| Formula | Symmetry | experiment | Functional | Formation energy [eV atom⁻¹] |
|---|---|---|---|---|
| NaTl$_2$O$_2$Cl$_3$ | Pmmn | - | r2SCAN+rVV10 | -1.18 |
| Ac2AlTiO6 | I4/mmm | - | HSE06 hybrid DFT | -3.39 |
| Ca$_6$NiP$_4$ | P6$_3$mc | - | r2SCAN meta-GGA | -1.14 |
| Sb | Pm-3m | Sb (amorphous, IV, explosive): formation enthalpy = 2.54 kcal/mol (298 K, relative to crystalline Sb III) | DFT (PBE) | 0.05 |
| Ca$_2$Zn$_3$Ge | P6/mmm | - | r2SCAN meta-GGA | -0.42 |
| CsTe | Pnma | - | DFT (PBE) | -0.85 |
| Ni$_3$TeO$_6$ | P1 | Ni3TeO6 (R3): formation enthalpy = -1265 kJ/mol (powder, 298 K, transpiration vapour pressure) | r2SCAN+U | -1.23 |
| MnF$_3$ | I4/mcm | MnF3 (C2/c): formation enthalpy = -1071.1 kJ/mol, or -2.7753 eV/atom (298 K) | r2SCAN+U | -2.75 |
| KAu2SbP2 | C2/c | - | r2SCAN+rVV10 | -0.27 |
| LiAsO$_3$ | C2/c | - | HSE06 hybrid DFT | -1.61 |
| Nb3Mn2Ge3O | P63/mcm | - | r2SCAN meta-GGA | -0.70 |
| GdPdAl$_3$ | I4mm | - | r2SCAN meta-GGA | -0.71 |
| Ra5SbSe4 | C2/m | - | r2SCAN meta-GGA | -1.98 |
| Sc2Pd2In | Immm | - | r2SCAN meta-GGA | -0.79 |
| Li$_5$Cu$_3$Re$_8$O$_{32}$ | P2/m | - | r2SCAN meta-GGA | -1.77 |
| zircon-type HoVO$_4$ | - | - | r2SCAN meta-GGA | -3.32 |